DFT results

DFT-PBE predicts that the (110) face of tetragonal tungsten disilicide (space group I4/mmm) (6.9 Å film) has a vacuum work function of 4.34 eV. Measurements on WSi2 (I4/mmm) find a work function of 4.7 eV (300 K).
PBE+U gives substitutional Li on the Mn site in a sheet of MnBr2 (manganese bromide) (25% Li) a vacuum work function of 6.61 eV.
DFT-HSE06 predicts that a sheet of rhombohedral germanium selenide (3 layers) (remark: doubtful: the step to a band edge, which was taken from another method's bands, may not hold here) has a vacuum work function of 5.14 eV. Experimentally, GeSe (Pnma) has a work function of 5.27 eV (photoemission).
DFT (LDA) gives a sheet of monoclinic SnMoS4 (space group Cm) (1 layer) a vacuum work function of 6.08 eV.
DFT (LDA) predicts that the (001) face of monoclinic CoAl2 (space group P2/m) (19.0 Å film) has a vacuum work function of 4.61 eV.
DFT-PBE predicts that the (100) face of monoclinic Ru2GeSi (space group P21) (4.8 Å film) has a vacuum work function of 4.54 eV.
PBE+D3(BJ) predicts that a sheet of monoclinic TiSnS3Se (space group Pm) (2 layers) (remark: doubtful) has a vacuum work function of 5.93 eV.
DFT-PBE gives the (010) face of orthorhombic Zr3CN2 (space group Immm) (9.3 Å film) a vacuum work function of 2.52 eV.
DFT-PBEsol predicts that the (001) face of β-cobalt (8.8 Å film) has a vacuum work function of 4.79 eV. Measurements on Co (fcc, Fm-3m) find a work function of 5 eV.
DFT (LDA) predicts that a sheet of MnBiInTe4 (space group R3m) (2 layers) (remark: doubtful) has a vacuum work function of 5.15 eV.
r2SCAN+rVV10+SOC gives the (010) face of orthorhombic CaPtGa (space group Pnma) (6.6 Å film) a vacuum work function of 3.41 eV.
DFT-PBEsol predicts that the (0001) surface of BaPb3 (space group R-3m) (22.9 Å film) has a vacuum work function of 3.18 eV.
WC gives the (100) face of monoclinic Ru2CuAl6 (space group C2/m) (8.4 Å film) a vacuum work function of 3.69 eV.
DFT-PBE predicts that the (001) surface of bcc Fe (space group Im-3m) (14.2 Å film) has a vacuum work function of 3.90 eV. When it is measured, the work function is 4.4 eV ((001) face, approximate value).
r2SCAN+rVV10 predicts that the (11-20) surface of In3GaN3As (space group P3m1) (8.9 Å film) (remark: doubtful) has a vacuum work function of 4.35 eV.
DFT-PBEsol gives the (100) surface of TiCd (space group P4/nmm) (8.6 Å film) a vacuum work function of 3.91 eV.
DFT (LDA) predicts that the (0001) face of hcp silver (4.7 Å film) (remark: doubtful: the k-mesh, or the interpolation on it, may be too coarse) has a vacuum work function of 5.14 eV. In experiments on Ag (fcc, Fm-3m), the work function is 4.26 eV.
DFT (LDA) gives the (10-10) face of trigonal Ba2TiNbS6 (space group P-3m1) (11.5 Å film) a vacuum work function of 3.97 eV.
DFT-PBEsol predicts that the (11-20) surface of TiMoN2 (space group P-6m2) (5.7 Å film) has a vacuum work function of 4.06 eV.
DFT-r2SCAN gives the (110) surface of VCoSi (space group F-43m) (7.7 Å film) a vacuum work function of 4.43 eV.
DFT-PBEsol predicts that the (001) surface of BeHg2Zn (space group P21) (6.3 Å film) has a vacuum work function of 4.32 eV.
DFT-r2SCAN predicts that the (001) face of cubic Ta (tantalum) (space group Im-3m) (8.2 Å film) has a vacuum work function of 3.78 eV. Measurements on it find a work function of 4.15 eV (single crystal, (001) face).
DFT (LDA) predicts that the (110) surface of HfTi2N2O (space group I4mm) (4.3 Å film) has a vacuum work function of 3.08 eV.
DFT-PBE predicts that the (110) surface of FeCoPtNi (space group P4mm) (7.3 Å film) has a vacuum work function of 4.65 eV.